Calculated properties

InGaAl2N4 (P3m1); PBE (remark: without LO-TO splitting); highest optical phonon frequency at Γ 782 cm⁻¹
CdZn2O3 (P63mc); optB88-vdW (remark: without LO-TO splitting); highest optical phonon frequency at Γ 573 cm⁻¹
BiAsSeTe2 (R3m); LDA (remark: without LO-TO splitting); highest optical phonon frequency at Γ 193 cm⁻¹
GaSbP2 (P-4m2), at 1.5 GPa; r2SCAN (remark: without LO-TO splitting); highest optical phonon frequency at Γ 317 cm⁻¹
ordered Si0.5Ge0.5 (P3m1); SevenNet-0 (machine-learned potential) (remark: without LO-TO splitting); highest optical phonon frequency at Γ 368 cm⁻¹; vs measured: Si0.5Ge0.5 (diamond-type random alloy, Fd-3m): highest zone-centre phonon = 490 cm⁻¹ (film, 300 K, Raman scattering)
rhombohedral SbI3 (R-3), +2% biaxial strain in the (0001) plane; PBE+D3(BJ) (remark: without LO-TO splitting); highest optical phonon frequency at Γ 160 cm⁻¹; vs measured: unstrained SbI3 (R-3): highest zone-centre phonon = 177 cm⁻¹ (powder, Au mode, dispersed in Nujol, infrared absorption)
CdGa2O4 spinel; MACE-MPA-0 (machine-learned potential) (remark: without LO-TO splitting); highest optical phonon frequency at Γ 670 cm⁻¹
YAgTe2 (P-421m), +2% uniaxial strain along [110]; PBEsol (remark: without LO-TO splitting); highest optical phonon frequency at Γ 177 cm⁻¹
ordered AlSe0.5S0.5 (P-3m1); MACE-MPA-0+D3(BJ) (machine-learned potential) (remark: without LO-TO splitting); highest optical phonon frequency at Γ 423 cm⁻¹
GeSi11 (Pmm2), +3% uniaxial strain along [010], other dimensions held; GFN1-xTB (tight binding) (remark: without LO-TO splitting); highest optical phonon frequency at Γ 425 cm⁻¹
2H-CuGaO2 (P63/mmc); PBE (remark: without LO-TO splitting); highest optical phonon frequency at Γ 717 cm⁻¹; vs measured: CuGaO2 (rhombohedral delafossite, R-3m): highest zone-centre phonon = 729 cm⁻¹ (Raman spectroscopy)
BaHg (Pm-3m); PBE+D4 (remark: without LO-TO splitting); highest optical phonon frequency at Γ 73 cm⁻¹